Q: What does MS0 give for Pd2Ag2Al [I4/mmm]?
A: The density of states within about 0.2 eV of the Fermi level is 0.257 states/eV per atom.

Q: What does PBEsol give for a neutral La vacancy (site 2 of 2) in SrLaO [P-1] (36-atom cell, from the pure elements)?
A: The formation energy is 2.36 eV.

Task: estimate the HSE06 result for Fe<sub>5</sub>O<sub>8</sub> (110) [C2/m] (14.3 Å slab) (remark: doubtful: the run may have ended in a false, metastable or unconverged electronic or spin state).
Answer: density of states within about 0.2 eV of the Fermi level 0.094 states/eV per atom, spin polarisation near the Fermi level 95.12 % and largest spin moment on one atom 4.158 μB

Q: What does r2SCAN give for the Rh<sub>Co</sub> defect in L21 TiCo<sub>2</sub>Al (1 of 16 replaced)?
A: The lattice constant a is 5.822 Å, the mean distance from the doped site to its 8 nearest neighbours is 2.563 Å and the change in volume per atom is 1.200 %.

Q: What does MACE-MPA-0 (machine-learned potential) give for Mn<sub>2</sub>Fe (001) [C2/c] (3.9 Å slab)?
A: The surface energy is 2.44 J/m2.

Task: estimate the LDA result for Sr<sub>2</sub>Zn<sub>3</sub>InGe<sub>4</sub> [P-4m2].
Answer: density of states within about 0.4 eV of the Fermi level 0.255 states/eV per atom

Task: estimate the HSE06 result for Rb<sub>2</sub>CaSn<sub>2</sub>Se<sub>4</sub> (100) [C2/m] (7.7 Å slab).
Answer: surface energy 0.13 J/m2

Task: estimate the HLE17 result for SrLaAgSeTe<sub>2</sub> [Cmcm].
Answer: calculated widest gap near the Fermi level 0.961 eV and calculated gap between filled and empty levels 0.961 eV

Task: estimate the PBEsol result for a neutral Cs interstitial in Cs2Cu3HfF12 [R-3m] (36-atom cell) (remark: not the ground state).
Answer: net spin moment of the cell 5 μB and largest spin moment on one atom 0.652 μB

Q: What does r2SCAN give for the As<sub>Si</sub> defect (next to 3 Ge, 2 Si and 5 W) in ordered WGe<sub>0.75</sub>Si<sub>1.25</sub> [Amm2] (1 of 15 replaced)?
A: The lattice constant a is 9.228 Å, the lattice constant b is 4.617 Å, the lattice constant c is 7.964 Å, the mean distance from the doped site to its 10 nearest neighbours is 2.680 Å and the change in volume per atom is 0.694 %.

Task: estimate the r2SCAN result for Pd substituting for Ni in FeNiAu2 [P4mm] (1 in 8) (remark: doubtful: it relaxed to a cell whose proportions differ from the given one's by over 8%).
Answer: density of states within about 0.4 eV of the Fermi level 0.520 states/eV per atom, spin polarisation near the Fermi level -49.10 %, net spin moment of the cell 31.36 μB and largest spin moment on one atom 3.273 μB

Q: What does PBEsol give for the (11-20) surface of PtPdNi2 [R-3m] (6.7 Å film)?
A: The surface energy is 2.23 J/m2.

Task: estimate the LDA result for Ru<sub>2</sub>CoCu (11-20) [P-6m2] (6.5 Å slab).
Answer: calculated band gap 0.00 eV

Q: What does r2SCAN give for YPd<sub>3</sub>Au<sub>4</sub> (100) [Immm] (9.9 Å slab)?
A: The mean distance to the nearest neighbour is 2.821 Å, the distance between the film's outermost nuclei is 8.075 Å and the shortest distance between two atoms is 2.774 Å.

Task: estimate the r2SCAN result for InGa<sub>4</sub>AlSb<sub>6</sub> [P2].
Answer: lattice constant a 6.209 Å, lattice constant b 6.207 Å and lattice constant c 9.823 Å

Q: What does r2SCAN give for Sr<sub>2</sub>In<sub>3</sub> [Fdd2]?
A: The calculated band gap is 0.00 eV.

Q: What does LDA give for ordered Sb<sub>2</sub>Se<sub>1.5</sub>Te<sub>1.5</sub> (010) [Immm] (9.1 Å slab)?
A: The work function is 4.54 eV.

Task: estimate the r2SCAN result for the neutral V<sub>Se</sub> defect (next to 2 Ca and 4 La) in Ca<sub>4</sub>LaSe<sub>5</sub> [I4/mmm] (supercell of 30 atoms).
Answer: density of states within about 0.4 eV of the Fermi level 0.253 states/eV per atom

Q: What does PBEsol give for a (100) slab of Na<sub>3</sub>CrO<sub>4</sub> (~10 Å thick, indexed on the ordered crystal's axes, outermost O replaced by S)?
A: The mean distance to the nearest neighbour is 1.978 Å, the height between the outermost atoms is 9.490 Å and the distance from a replaced site to the nearest atom of the rest of the film is 2.166 Å.

Q: What does rVV10 give for zinc(II) sulfide [C222]?
A: The volume is 18.5 Å³/atom.
In experiments on ZnS (P63mc), the volume is 19.81 Å³/atom (diffraction).

Q: What does r2SCAN give for Ag<sub>2</sub>Al (001) [C2/c] (11.5 Å slab)?
A: The calculated band gap is 0.00 eV.

Task: estimate the PBEsol result for YSc<sub>2</sub>Ir<sub>3</sub> (110) [P4/mmm] (4.6 Å slab).
Answer: calculated band gap 0.00 eV

Q: What does r2SCAN give for WSe3O12 [C2]?
A: The mean distance from Se to its 6 nearest neighbours is 1.828 Å and the mean distance from W to its 6 nearest neighbours is 1.908 Å.

Task: estimate the r2SCAN result for the Co<sub>Fe</sub> defect in FeCu<sub>4</sub>S<sub>4</sub> [I-42m] (1 of 4 replaced).
Answer: density of states within about 0.4 eV of the Fermi level 0.381 states/eV per atom, spin polarisation near the Fermi level 33.09 %, net spin moment of the cell 16.45 μB and largest spin moment on one atom 3.313 μB